| crystal | symmetry | system | method | remark | result | experimental value |
|---|---|---|---|---|---|---|
| triclinic Fe(C4H4N8)(SCN)2·2H2O | P-1, triclinic | - | r²SCAN + spin-orbit coupling | The undoped crystal's own electrons and holes change the coefficient by 10 μV/K or more up to 10¹⁹ per cm³ at 600 K and up to 10²⁰ at 900 K, and the second set's often at heavier doping and lower temperature too. Those values hang on the gap, and on giving electrons and holes the same relaxation time. r2SCAN usually makes a gap too narrow; The holes are so heavy that they may hop rather than move in bands, which the calculation assumes | Seebeck coefficient α at 300 K without doping 5 μV/K; Seebeck coefficient α at 600 K without doping -1 μV/K; Seebeck coefficient α at 900 K without doping -2 μV/K | - |
| monoclinic strontium silver ruthenium oxide SrAgRu2O8 | C2/m, monoclinic | - | DFT-r2SCAN | - | spin-wave stiffness 144 meV Å²; exchange stiffness constant A_ex 0.88 pJ/m | - |
| Eu3P2S8 | R-3c | - | r²SCAN+U | - | T_C 1.5 K; magnetic transition temperature (MFA) 2.3 K; Curie–Weiss temperature 2.3 K; total magnon bandwidth W_mag 0.30 meV; spin-wave stiffness 0.52 meV Å²; exchange stiffness constant A_ex 0.01 pJ/m | - |
| laitakarite (Bi4Se3) | R-3m | - | r²SCAN+rVV10 | - | density of states at the Fermi level with spin-orbit coupling 0.07 per eV per atom | - |
| orthorhombic cesium palladium sulfide Cs2Pd3S4 | Fmmm, orthorhombic | holes | HSE06 + spin-orbit coupling | - | Seebeck coefficient at 300 K and a carrier concentration of 1e+18 cm⁻³ 680 μV/K; Seebeck coefficient at 300 K and a carrier concentration of 1e+19 cm⁻³ 481 μV/K; Seebeck coefficient at 300 K and a carrier concentration of 1e+20 cm⁻³ 285 μV/K; Seebeck coefficient at 300 K and a carrier concentration of 1e+21 cm⁻³ 99 μV/K | - |
| monoclinic CoO8P2Pb | C2/m, monoclinic | - | DFT-HSE06 | - | maximum absolute local magnetic moment on Co (atomic-sphere integration) 2.60 μB | - |
| monoclinic iridium platinum boride IrPtB | P2_1/m, monoclinic | - | DFT-r2SCAN | - | V_zz at the Ir nucleus -7.52 ×10²¹ V/m²; EFG asymmetry (Ir) 0.22; unsigned quadrupole coupling constant (QCC) of Ir 148 MHz; highest zero-field quadrupole resonance frequency of the Ir nuclei 74.8 MHz; V_zz at the Pt nucleus -4.83 ×10²¹ V/m²; EFG asymmetry (Pt) 0.27 | - |
| orthorhombic Br2FLa2N | Ibam, orthorhombic | Br_{N} center, growth conditions giving the lowest defect formation energy | r²SCAN with HSE06 band edges | further charges may be stable | formation energy (E_F = E_g/2) 0.11 eV | - |
| Na3Tl2CaO6 | C2/m | - | DFT-HSE06 | - | calculated band gap E_g 0.40 eV | - |
| bytízite (Cu3SbSe3) | - | at the r²SCAN equilibrium geometry | G0W0 from r²SCAN, plus r²SCAN's shift by spin-orbit coupling | - | calculated band gap E_g 1.27 eV | optical gap = 0.95 eV (roughly, from a Tauc plot for an indirect gap, at room temperature, by optical absorption, on a powder) |
| monoclinic calcium lanthanum niobium oxide Ca2LaNbO6 | Pc, monoclinic | W_{Nb} center | r²SCAN with HSE06 band edges | - | transition level ε(+1/0) measured from the VBM 4.08 eV; transition level ε(+1/0) measured down from the CBM 1.02 eV; transition level ε(0/-1) measured from the VBM 4.51 eV; transition level ε(0/-1) measured down from the CBM 0.59 eV | - |
| orthorhombic copper platinum rhodium sulfide CuPtRhS4 | Imma, orthorhombic | - | HSE06 + spin-orbit coupling | - | Seebeck coefficient S (undoped, DOS scattering, 900 K) -730 μV/K | - |
| berthierite (FeS4Sb2) | Pnma, orthorhombic | - | DFT-r2SCAN | - | per-axis rms displacement of Fe atoms from equilibrium at 298 K 0.114 angstrom; per-axis rms displacement of Sb atoms from equilibrium at 298 K 0.109 angstrom; per-axis rms displacement of S atoms from equilibrium at 298 K 0.109 angstrom | - |
| La2IrPtIn4 | Amm2 | - | DFT-r2SCAN | - | V_zz at the Ir nucleus 20.8 ×10²¹ V/m²; EFG asymmetry (Ir) 0.64; unsigned quadrupole coupling constant (QCC) of Ir 410 MHz; highest zero-field quadrupole resonance frequency of the Ir nuclei 219 MHz; V_zz at the Pt nucleus 11.3 ×10²¹ V/m²; EFG asymmetry (Pt) 0.98 | - |
| tetragonal zirconium nickel phosphide ZrNi4P2 | P4_2/mnm, tetragonal | - | DFT-r2SCAN | - | lowest plasmon energy 19.99 eV | - |
| monoclinic ordered CuAlTe1.5S0.5 | C2, monoclinic | - | r²SCAN and r²SCAN+rVV10 | signs depend on the cell's orientation | electro-optic coefficient r61 0.36 pm/V | - |
| monoclinic titanium iridium oxide TiIrO4 | Pc, monoclinic | - | DFT-r2SCAN | - | calculated band gap E_g 0.09 eV | - |
| Cs5OBr2 | C2 | - | r²SCAN+rVV10 | - | net magnetization 0.00 μB/atom | - |
| cubic lutetium iron sulfide Lu2FeS4 | Fd-3m, cubic | - | r²SCAN and HSE06 | - | static relative permittivity 14.0 | - |
| triclinic Ni-Pd compound Ni2Pd13 | P-1, triclinic | - | DFT-r2SCAN | - | mean Bader charge on nickel atoms 0.43 e; mean Bader charge on palladium atoms -0.07 e | - |
| Mg3FePd12 | P4/mmm | - | r²SCAN + spin-orbit coupling | - | local orbital moment on Fe for spin quantisation along the c axis 0.062 μB; m_orb(Fe) for M ∥ a 0.058 μB | - |
| hexagonal barium iridium oxide BaIrO3 | P6_3mc, hexagonal | - | DFT-r2SCAN | - | V_zz at the Ir nucleus 26.2 ×10²¹ V/m²; EFG asymmetry (Ir) 0.00 | - |
| marcasite-type FeSe2 | Pnnm, orthorhombic | holes | HSE06 + spin-orbit coupling | - | Seebeck coefficient at 300 K and a carrier concentration of 1e+18 cm⁻³ 465 μV/K; Seebeck coefficient at 300 K and a carrier concentration of 1e+19 cm⁻³ 271 μV/K; Seebeck coefficient at 300 K and a carrier concentration of 1e+20 cm⁻³ 106 μV/K; Seebeck coefficient at 300 K and a carrier concentration of 1e+21 cm⁻³ 29 μV/K | - |
| tetragonal Hf-Ni-Ir compound Hf2Ni2Ir | P4/mbm, tetragonal | 193Ir Mössbauer resonance | DFT-r2SCAN | - | Ir Mössbauer ΔE_Q 3.05 mm/s; V_zz at the Ir nucleus 19.8 ×10²¹ V/m²; EFG asymmetry (Ir) 0.00 | - |